Computed values

V2TiZrO8 (space group C222), -1.5% uniaxial strain along [100]
functional: PBEsol
volume per atom: 11.6 Å³/atom

HfWMo2N4 (space group P3m1), at 10 GPa
functional: MACE-MPA-0 (machine-learned potential)
volume per atom: 10.3 Å³/atom

PtSnS2Se2 (space group C2/m)
functional: rVV10
volume per atom: 23.8 Å³/atom

CuNa2F4 (space group P2_1/c)
functional: SevenNet-l3i5 (machine-learned potential)
volume per atom: 12.8 Å³/atom
experiment: volume = 12.26 Å³/atom (diffraction)

Pt2LaSi (space group R-3m), +2% uniaxial strain along [11-20]
functional: BLYP
volume per atom: 21.9 Å³/atom

TiCa2GeN4 (space group I-4)
functional: PET-OMat-S+D3(BJ) (machine-learned potential)
volume per atom: 13.7 Å³/atom

B2 RuNb
functional: PBE
volume per atom: 15.9 Å³/atom
experiment: volume = 16.14 Å³/atom (diffraction)

PbBi2Te4 (space group I-4m2), at 1.5 GPa
functional: PET-OMAD-S+D3(BJ) (machine-learned potential)
volume per atom: 32.3 Å³/atom